Within r²SCAN, monoclinic Li₃MgPd₄Zn₄ [Cm] is found to have a mean density of states in a window of roughly ±0.4 eV centred on E_F of 0.251 states/eV per atom.
orthorhombic AuPd₄In [Cmmm] was studied in rVV10, where its mean density of states in a window of roughly ±0.2 eV centred on E_F equals 0.435 states/eV per atom.
Within DFT-LDA, tetragonal Nb₂Ru [I4/mcm] is found to have an average volume per atom of 16.4 Å³ per atom.
Within HSE, zinc silicate-II is found to have an average volume per atom of 11.5 Å³ per atom. In the lab, Zn2SiO4 (R-3) shows a volume of 12.46 Å³/atom (diffraction).